compound; symmetry; case; functional; theoretical energy gap [eV]; lab value
monoclinic Sr4GeSI2; P2/m; -; HSE06; 0.65; -
tetragonal Au2Sr2GeSi; P4mm; on the lattice of Sr2Rh2GeSi; HISS; 0.00; -
Cu2Bi2O2SSe; P4mm; -2.4% uniaxial strain along [001]; PBEsol+D3(BJ); 0.49; unstrained BiCuOS0.5Se0.5 (alloy, P4/nmm): band gap 0.89 eV (infrared diffuse reflectance)
trigonal Zn2MgSe3; P3m1; -; PBEsol; 1.46; -
tetragonal Sn4HgSe5; I4/m; -; TASK; 0.00; -
rhombohedral Sn4STe3; R-3m; +2% uniaxial strain along [11-20]; HSE06; 0.00; -
hexagonal Ga2Ag3Ca; P6/mmm; -; PBEsol; 0.00; -
rhombohedral KGeH3; R3m; -; GW (G₀W₀@r2SCAN); 3.31; -
RaPbWO6; P312; -; r2SCAN+rVV10; 1.63; -
orthorhombic Cd2LaCaSi2; Imm2; -; HSE06; 0.00; -
Mg3CdIn2Bi2; Fmmm; -; HSE06; 0.00; -
orthorhombic Al2GaAs2Sb; Imm2; +3.6% biaxial strain in the (010) plane, other dimensions held; r2SCAN; 1.09; -
trigonal CdMg2O3; P-3m1; -; evGW0@PBEsol; 3.91; -
SrLuAgSe3; Cmcm; -; LDA; 1.15; -
trigonal WSeS; P-3m1; 4 + 4 superlattice; vdW-DF3-opt2; 0.75; WSeS (P3m1): optical gap 1.89 eV (film, 1 layer, 4 K, reflectance contrast and photoluminescence)
tetragonal Pt2Mg2Ca; I4/mmm; on the lattice of CaMg2Au2; SCAN; 0.00; -
tetragonal AcAgPH; P4/nmm; +1.2% shear strain between [100] and [001]; r2SCAN; 0.30; -
BiScO3; R3c; on the lattice of BiGaO3; GW (G₀W₀@r2SCAN); 4.01; -
orthorhombic PdV; Pmma; +1.5% uniaxial strain along [100], other dimensions held; PBEsol+DMFT; 0.00; -
orthorhombic CuNa2As; Cmcm; -1% uniaxial strain along [001]; AM05; 0.60; -
rhombohedral Mg4Se3O5; R3; -; HSE06; 2.65; -
tetragonal Ga5P3Sb2; I-4m2; on the lattice of Al5P3Sb2; HSE06; 1.00; -
monoclinic MoMgSe4; C2/c; +1.5% biaxial strain in the (010) plane; LDA; 0.00; -
Zr2NiAl; Pmm2; -; PBEsol; 0.00; -